With DFT (PBE), we obtain for the (010) face of MgCu2O3 (Pmmn, orthorhombic) (19.0 Å film) (remark: doubtful) a spin polarization P close to the Fermi level of -6.86 %.
With PBE+D4, we obtain for a freestanding sheet of ordered InTe0.5Se0.5 (R3m, rhombohedral) (1 layer) a cleavage energy of 0.32 J m-2.
With DFT (PBE), we obtain for MgGeP2 (I-42d, tetragonal) a volume of 22.6 Å3/atom.
Calculations on a S-on-Te substitution in Sb3TeSe2 (P-3m1, trigonal) (1 in 8) with DFT (LDA) (remark: doubtful: it includes the strain energy of another functional's geometry) yield a substitutional energy of -0.19 eV.
With DFT (PBEsol), we obtain for the (111) face of fcc Co (8.0 Å film) a surface energy γ of 2.43 J m-2. When Co (Fm-3m) is measured, the mean surface energy is 1.95 J/m² (solid-vapour, near melting point).
Calculations on the (001) face of B1 TaC (13.4 Å film) with DFT (LDA) yield a work function φ of 3.82 eV. Experimentally, it has a work function of 4.3 eV ((001) face, experiment quoted from Aizawa).
With r2SCAN+rVV10, we obtain for In3Ga3AlBN8 (Cm, monoclinic) (remark: doubtful: it includes the strain energy of another functional's geometry) an enthalpy of mixing ΔH_mix from the Cm end members In3Ga3Al2N8 and In3Ga3B2N8 of 41.04 meV/atom.
With PET-OMat-S (machine-learned potential), we obtain for the (110) face of Li2AgAl (F-43m, cubic) (11.0 Å film) a surface energy γ of 0.82 J m-2.
Calculations on RbW2O6 (Fm-3m) with DFT (PBEsol) (remark: doubtful) yield a density of states within about 0.4 eV of the Fermi energy of 0.133 states/eV per atom.
With DFT (LDA), we obtain for ZrSnO4 (P21/c) a B0 of 237 GPa.
Calculations on chalcopyrite NaPN2 (I-42d, tetragonal) with DFT (PBEsol) yield a calculated electronic band gap of 4.63 eV.
With DFT (PBEsol), we obtain for the (10-10) face of hcp Zr (5.5 Å film) a surface energy γ of 1.79 J m-2. In experiments on Zr (α (hcp), P63/mmc), the mean surface energy is 1.9 J/m².
Calculations on neutral interstitial Li in hexagonal La2O3 (P-3m1, trigonal) (under +1% of biaxial strain in the (0001) plane, 30-atom cell, O-rich) with DFT (PBE) yield an energy of formation of 1.56 eV.
With PBE+D3(BJ), we obtain for the (11-20) face of Cs2GeCS (P-6m2, hexagonal) (3.6 Å film) a work function φ of 3.63 eV.
Calculations on a freestanding sheet of β-GaSe (P6_3/mmc, hexagonal) (1 layer) with r2SCAN+D3(BJ) yield an orientationally averaged effective hole mass (harmonic average) of 2.925 m0.
Calculations on the (100) face of FeNiB2 (Pmn2_1, orthorhombic) (4.6 Å film) with DFT (PBE) (remark: doubtful) yield a surface energy γ of 2.95 J m-2.
Calculations on an In-on-Pd substitution in Co3Pd (Pmm2, orthorhombic) (1 in 8) with DFT (LDA) yield a lattice parameter along the a axis of 2.541 angstrom, a b lattice parameter of 4.049 angstrom, a lattice constant c of 4.409 angstrom, an average nearest-neighbor distance at the 12-coordinate dopant site of 2.578 angstrom and a relative change in mean atomic volume of 1.062 %.
Calculations on ScZr3Si4 (Imm2, orthorhombic) with DFT (PBE) yield a volume of 17.7 Å3/atom.
With RPBE, we obtain for a neutral Al vacancy defect (site 1 of 3) in ordered Sc0.5Ga0.125Al0.375N (Pm, monoclinic) (32-atom cell) (remark: doubtful: the moment doesn't fit the electron count, so bands are partly filled on this k-mesh) a calculated max. energy gap near EF of 0.764 eV and a calculated HOMO-LUMO gap of 0.000 eV.
Calculations on a Sb-on-W substitution (next to 3 S and 3 Se) in ordered WS0.5Se1.5 (P3m1, trigonal) (1 in 8) with PBE+D3(BJ) yield a calculated HOMO-LUMO gap of 0.000 eV.
Calculations on RuNiAl2 (P4/mmm, tetragonal) with DFT (LDA) (remark: doubtful: it includes the strain energy of another functional's geometry) yield a ΔEf of -0.69 eV/atom.
Calculations on a Si-on-Ga substitution (next to 1 Ga and 3 Se) in ordered GaSe0.5S0.5 (P-6m2, hexagonal) (1 in 16) with PBE+D3(BJ) (remark: doubtful) yield a cell spin magnetic moment of 0.088 μ_B and a maximum local spin moment of 0.007 μ_B.
With DFT (PBEsol), we obtain for the (100) face of δ-Ni2Si (9.8 Å film) a work function φ of 4.75 eV. Experiment gives Ni2Si (Pnma) a work function of 4.9 eV.
Calculations on ordered Na0.75Li0.25Ge2N3 (Cm, monoclinic) with DFT (PBEsol) yield a volume of 12.0 Å3/atom.